Calculated properties

monoclinic Bi$_{3}$Se$_{4}$Br (#12) by optB86b-vdW => net magnetic moment 0.00 μB/atom
trigonal BiSbTe$_{2}$ (#156) by rev-vdW-DF2 => net magnetic moment 0.00 μB/atom
HgTa2O6 (Pbcn) by HSE06 => net magnetic moment 0.00 μB/atom
tetragonal Ba$_{3}$Mo$_{2}$O$_{7}$ (#139) by HSE06 => net magnetic moment 0.00 μB/atom
hexagonal BaGdZn$_{2}$Ge$_{2}$ (#194) by r2SCAN => net magnetic moment 0.00 μB/atom
PbSeO4 (P21/c) by r2SCAN => net magnetic moment 0.00 μB/atom
monoclinic GaOsO$_{4}$ (#14) by r2SCAN => net magnetic moment 0.00 μB/atom
cubic copper(I) tetracyanoborate (#215) by rev-vdW-DF2 => net magnetic moment 0.00 μB/atom
GdRhTe (F-43m) by r2SCAN => net magnetic moment 2.33 μB/atom
tetragonal ordered Mg$_{0.5}$Zn$_{0.5}$S (#115) by r2SCAN => net magnetic moment 0.00 μB/atom
tetragonal Ho$_{4}$As$_{3}$S (#139) by r2SCAN (remark: 4f moments left out) => net magnetic moment 0.00 μB/atom
hexagonal CaNi$_{6}$Si$_{4}$ (#187) by r2SCAN => net magnetic moment 0.00 μB/atom
LaGd2CuO6 (P-1) by r²SCAN+U => net magnetic moment 0.00 μB/atom
CaPdGa (Pnma) by r2SCAN => net magnetic moment 0.00 μB/atom
rhombohedral BiInS$_{2}$ (#166) by r²SCAN+rVV10 => net magnetic moment 0.00 μB/atom
MgAu2 (I4/mmm) by r²SCAN+rVV10 => net magnetic moment 0.00 μB/atom
β-InSe (P63/mmc) by rev-vdW-DF2 => net magnetic moment 0.00 μB/atom
monoclinic BiCo$_{2}$BP$_{2}$O$_{10}$ (#11) by r²SCAN+U => net magnetic moment 0.00 μB/atom
Rh2ZrSi (Cmcm) by r2SCAN => net magnetic moment 0.00 μB/atom
rhombohedral Y$_{2}$AsSe (#166) by r2SCAN => net magnetic moment 0.00 μB/atom
orthorhombic KCu$_{2}$NbSe$_{4}$ (#40) by r²SCAN+rVV10 => net magnetic moment 0.00 μB/atom
hexagonal Nb$_{2}$AuAl$_{3}$ (#194) by rev-vdW-DF2 => net magnetic moment 0.00 μB/atom
Mn2VAl (Fm-3m) by r2SCAN => net magnetic moment 1.04 μB/atom; vs experimental value: saturation moment per atom = 0.475 μB (4.2 K, magnetisation)
monoclinic NiAlTeO$_{6}$ (#7) by r²SCAN+U => net magnetic moment 0.00 μB/atom
Rb4Fe2O5 (C2/c) by r²SCAN+U => net magnetic moment 0.00 μB/atom
orthorhombic LaY$_{3}$Pt$_{3}$Ag (#25) by r2SCAN => net magnetic moment 0.00 μB/atom
γ-boron by r2SCAN => net magnetic moment 0.00 μB/atom
Mn3Fe4V6O24 (P-1) by r²SCAN+U+rVV10 => net magnetic moment 0.00 μB/atom
cubic calcium scandate (#227) by r2SCAN => net magnetic moment 0.00 μB/atom
HfRu (Fd-3m) by r2SCAN => net magnetic moment 0.33 μB/atom
Ca2PrRh (Pnma, orthorhombic) by r2SCAN (remark: 4f moments left out) => net magnetic moment 0.00 μB/atom
orthorhombic ordered In$_{0.5}$Al$_{0.5}$N (#26) by HSE06 => net magnetic moment 0.00 μB/atom